Simulation summary

## AgTe<sub>2</sub>Se in I4/mmm, no. 139
WC results
volume per atom: 25.6 Å³/atom

## Sb<sub>2</sub>Se in Cmce, no. 64, external pressure of 6 GPa
PET-OMat-S (machine-learned potential) results
volume per atom: 24.9 Å³/atom

## Mg6WTeO12 in R-3
PET-OMAD-S (machine-learned potential) results
volume per atom: 11.2 Å³/atom

## Nb<sub>2</sub>Se<sub>5</sub> in I4/mmm, no. 139, external pressure of 2 GPa
DFT (PBEsol) results
volume per atom: 37.2 Å³/atom

## MgS in P63mc
PET-OMat-S (machine-learned potential) results
volume per atom: 23.1 Å³/atom
observed: MgS (Fm-3m): volume 17.61 Å³/atom (diffraction)

## YGe<sub>2</sub>TaO<sub>6</sub> in Fm-3m, no. 225
DFT-LDA results
volume per atom: 13.7 Å³/atom

## HfZr3O8 in I-42m, +1.5% uniaxial strain along [110]
PET-OMat-S (machine-learned potential) results
volume per atom: 11.5 Å³/atom

## InAl<sub>3</sub>C<sub>3</sub> in P-6m2, no. 187, ε_[1-100] = +0.75%, uniaxial
DFT (PBE) results
volume per atom: 13.8 Å³/atom

## InPb<sub>4</sub>Te<sub>5</sub> in I4/mmm, no. 139, ε_[100] = -2%, uniaxial
r2SCAN meta-GGA results
volume per atom: 33.8 Å³/atom

## selenium in Pm-3m, no. 221
DFT-LDA results
volume per atom: 21.4 Å³/atom
observed: Se (P21/c): volume 30.28 Å³/atom (diffraction)

## hcp nickel in P6<sub>3</sub>/mmc, no. 194, biaxially strained by +1.5% in the (0001) plane
EAM (force field) results
volume per atom: 11.1 Å³/atom
observed: unstrained Ni (Fm-3m): volume 10.94 Å³/atom (293 K, diffraction)

## delafossite AgTaN<sub>2</sub> in R-3m, no. 166, biaxially strained by -0.5% in the (11-20) plane
PET-MAD-S 1.6 (machine-learned potential) results
volume per atom: 13.4 Å³/atom

## GeSi<sub>11</sub> in Cm, no. 8, biaxially strained by +3.6% in the (001) plane
DFT (PBE) results
volume per atom: 21.8 Å³/atom

## ordered Zr<sub>0.5</sub>Ti<sub>0.5</sub>N in R-3m, no. 166
DFT (PBEsol) results
volume per atom: 10.6 Å³/atom

## Zr<sub>2</sub>NbVSi<sub>4</sub> in Pmmm, no. 47
PET-OMAD-S (machine-learned potential) results
volume per atom: 15.8 Å³/atom

## ordered Ge<sub>0.5</sub>Si<sub>0.5</sub>O<sub>2</sub> in I-4, no. 82, ε_[001] = +2%, uniaxial
rigid-ion Morse (force field) results
remark: doubtful
volume per atom: 18.9 Å³/atom

## PdPt<sub>3</sub>Ge<sub>2</sub>Si<sub>2</sub> in Pm, no. 6, biaxially strained by +1.2% in the (001) plane
DFT (PBE) results
volume per atom: 16.3 Å³/atom

## Cd2AsCl in R3m
PET-OMat-S+D3(BJ) (machine-learned potential) results
volume per atom: 29.3 Å³/atom

## CaAl2Si2-type BaCd<sub>2</sub>As<sub>2</sub>
PET-OMAD-S (machine-learned potential) results
volume per atom: 26.8 Å³/atom

## lanthanum tantalate in P-4m2, no. 115
SevenNet-0 (machine-learned potential) results
volume per atom: 12.5 Å³/atom
observed: LaTaO4 (Cmc21): volume 13.70 Å³/atom (diffraction)

## TiWC in P3m1, no. 156, external pressure of 10 GPa
DFT (PBEsol) results
volume per atom: 11.9 Å³/atom

## CdGeO3 ilmenite in R-3
DFT (PBEsol) results
volume per atom: 11.4 Å³/atom
observed: CdGeO3 (C2/c): volume 12.98 Å³/atom (diffraction)

## CoNi3Si8 in R-3m, -2% uniaxial strain along [100]
CHGNet 0.3.0 (machine-learned potential) results
volume per atom: 13.1 Å³/atom

## PdNiGeSi in Pmc2<sub>1</sub>, no. 26, biaxially strained by -1% in the (001) plane
DFT (PBE) results
volume per atom: 14.3 Å³/atom

## KLaSn2O6 in P4/mmm, +1% biaxial strain in the (110) plane
PBEsol+SOC results
volume per atom: 13.5 Å³/atom

## AlSb in R-3m
DFT (PBEsol) results
volume per atom: 22.4 Å³/atom
observed: AlSb (F-43m): volume 28.86 Å³/atom (diffraction)

## alpha-silicon nitride
PET-OMat-S+D3(BJ) (machine-learned potential) results
volume per atom: 10.5 Å³/atom
observed: volume 10.49 Å³/atom (diffraction)

## Pb<sub>3</sub>SnTi<sub>2</sub>O<sub>9</sub> in Cmmm, no. 65
DFT (PBEsol) results
volume per atom: 12.6 Å³/atom

## ordered InP<sub>0.875</sub>As<sub>0.125</sub> in Fmm2, no. 42, biaxially strained by +2% in the (001) plane
GFN1-xTB (tight binding) results
volume per atom: 27.2 Å³/atom

## Lu<sub>2</sub>CoGa<sub>8</sub> in P4/mmm, no. 123
DFT (PBE) results
volume per atom: 17.6 Å³/atom

## CaMg<sub>2</sub>Sb<sub>2</sub> in P-3m1, no. 164
DFT (PBE) results
volume per atom: 28.9 Å³/atom
observed: volume 28.51 Å³/atom (diffraction)

## Cs<sub>4</sub>GaNbBr<sub>12</sub> in R-3m, no. 166, ε_[1-100] = +1%, uniaxial
DFT (PBE) results
volume per atom: 39.5 Å³/atom